Computed values

SrPt3In2 [P6/mmm] by rev-vdW-DF2 (remark: without LO-TO splitting) → top zone-centre optical mode 210 cm^-1
trigonal Ta₆CN₂ [P312] by HSE12 (remark: without LO-TO splitting) → top zone-centre optical mode 711 cm^-1
rhombohedral Se [R3̄] by r2SCAN+D3(BJ) → E − E(C2/c) -47.25 meV atom⁻¹
trigonal AlSiCN [P3m1], (0001) plane strained biaxially by +2.4%, remaining dimensions unchanged by HSE06 → computed minimum direct band gap 5.033 eV
orthorhombic CdHg₂ZnTeS₃ [Amm2] by r2SCAN → effective mass of electrons 0.06 m0
orthorhombic In₃B₂P₃As₂ [Imm2] by r2SCAN → volumetric mass density 4.957 g/cm³, average nearest-neighbor distance 2.298 angstrom, lattice constant a 3.765 angstrom, cell parameter along the b axis 3.767 angstrom, c-axis lattice parameter 28.75 angstrom, average B-site bond length (4 nearest neighbors) 2.170 angstrom
monoclinic CH₄ [C2/c] by r2SCAN+D3(BJ) (remark: without LO-TO splitting) → top zone-centre optical mode 3161 cm^-1
tetragonal GeSi₅ [I4̄m2], -2.4% uniaxial strain parallel to [001] by HSE06 → computed minimum direct band gap 0.849 eV
RuCu2Al3 [P4/mmm] by r2SCAN → volume per atom 13.1 Å3/atom
hexagonal Ti₂InC [P6₃/mmc], -0.75% uniaxial strain parallel to [0001] by PET-OMat-S (machine-learned potential) → volume per atom 15.1 Å3/atom
orthorhombic InGaP₂ [Cmmm] by PBEsol (remark: without LO-TO splitting) → top zone-centre optical mode 375 cm^-1 [observed: InGaP2 (alloy, F-43m): highest zone-centre phonon 372 cm⁻¹ (infrared transmission)]
tetragonal KCoO₂ [P4/nmm], under biaxial strain of +2% in the (001) plane by B3LYP (remark: not the ground state; without LO-TO splitting) → top zone-centre optical mode 785 cm^-1
Au8Sn [I4/mmm], on the lattice of Pt8Sn by r2SCAN (remark: doubtful) → average DOS within approximately ±0.2 eV of the Fermi level 0.245 states/eV per atom
hexagonal Zr₄GaC₂P [P6̄m2] by HSE06 → computed energy gap 0.00 eV
hexagonal Hf₂ScN [P6₃/mmc], +2.4% uniaxial strain parallel to [112̄0] by r2SCAN+SOC → average DOS within approximately ±0.2 eV of the Fermi level 0.772 states/eV per atom
rhombohedral Ga₃Al₅Sb₈ [R3m] by PBEsol → S-wave velocity of the polycrystalline material 2.511 km s⁻¹, elastic-constant Debye temperature T_D 270.8 K
rhombohedral CdAl₄As₄S [R3m] by PBEsol → ΔH_f -0.49 eV/atom
tetragonal Cs₂MoF₅ [P4/mmm], (001) plane strained biaxially by +1.5%, remaining dimensions unchanged by r2SCAN (remark: not the ground state) → computed energy gap 1.98 eV
1T-NbTe₂, +1.5% uniaxial strain parallel to [112̄0] by r2SCAN+D3(BJ) → volume per atom 27.1 Å3/atom [observed: unstrained NbTe2 (C2/m): volume 26.20 Å³/atom (diffraction)]
rhombohedral ScTlTe₂ [R3̄m] by PET-OMat-S (machine-learned potential) → frequency of the highest optical mode at Γ in the computed cell 228.6 cm^-1
cubic VZn₃ [Pm3̄m] by r2SCAN → average DOS within approximately ±0.2 eV of the Fermi level 0.464 states/eV per atom, average v_F 3.867 10⁵ m/s, Drude plasma energy ħω_p averaged over directions 4.029 eV, direction-averaged ρλ 14.15 10⁻¹⁶ Ω m²
tetragonal Mg₄ZnSe₅ [I4/m] by PBEsol (remark: without LO-TO splitting) → top zone-centre optical mode 237 cm^-1
monoclinic Ba₄P₂IBr [P2/m] by PET-MAD-S 1.6 (machine-learned potential) → ΔH_f -1.86 eV/atom
tetragonal MgAu₂Ga [P4/mmm] by BLYP → average DOS within approximately ±0.2 eV of the Fermi level 0.283 states/eV per atom